First-principles data

According to PBEsol, K6OTe2 [Fm-3m] has a maximum zone-centre vibrational frequency of the computational cell of 330.8 cm-1.
According to PET-OMAD-S (machine-learned potential), Ag₄Ba₃SrTe₆ [Cm] has a ΔHf of -1.01 eV/atom.
According to DD-r2SCANH, BGa₃P₄ [R3m] (-1% uniaxial strain along [0001]) has a computed band-gap energy of 1.54 eV.
At the LDA level, Al₄CaMg [F4̄3m] shows a computed band-gap energy of 0.00 eV.
At the r2SCAN level, CTaZr [R3m] shows a ΔHf of -0.64 eV/atom.
According to BEEF-vdW, As₂HfRh₂Zr [P4̄m2] has a ΔHf of -0.92 eV/atom.
At the PET-OMat-S (machine-learned potential) level, BGa₃In₂P₆ [Pmm2] (remark: without LO-TO splitting) shows a highest Γ-point phonon frequency of 586 cm-1.
At the HSE06 level, MgS₂Se₂Zn₃ [Pm] shows a computed band-gap energy of 2.66 eV.
At the r2SCAN+SOC level, Ti3GaC [Cmcm] (-2.4% uniaxial strain along [001]) shows a near-Fermi-level density of states (DOS, window half-width ≈ 0.2 eV) of 0.617 states/eV per atom, a strain-induced change in total energy of 7.987 meV per atom and a tension-positive uniaxial stress of -7.671 GPa.
According to DD-RSH-CAM, GePt₂SiTi₂ [R3m] has a computed lowest direct bandgap of 1.840 eV.
At the r2SCAN level, CSc₈Si₅ [I4̄] shows a computed band-gap energy of 0.00 eV.
At the HSE06 level, Ba₂H₈PdPt [C2/m] shows a computed band-gap energy of 2.96 eV.
As measured, unstrained CrSi2 (P6422) has a volume of 12.02 Å³/atom (diffraction). According to MACE-MPA-0 (machine-learned potential), C40 CrSi₂ [P6₂22] (+3% uniaxial strain along [11-20]) has a cell volume per atom of 12.1 Å³/atom.
According to r2SCAN, Na3Sr3AsSb2 [P-62m] (at 3 GPa) has a computed lowest direct bandgap of 1.513 eV.
At the PBEsol level, Ag₄Al₃ [Immm] (+1% biaxial strain in the (001) plane) shows a cell volume per atom of 16.3 Å³/atom.
At the PBEsol level, ORb₂Se₂Zn₂ [C2/m] shows an average electronic part of the relative permittivity of 4.916 and a long-wavelength index of refraction (isotropic average) of 2.217.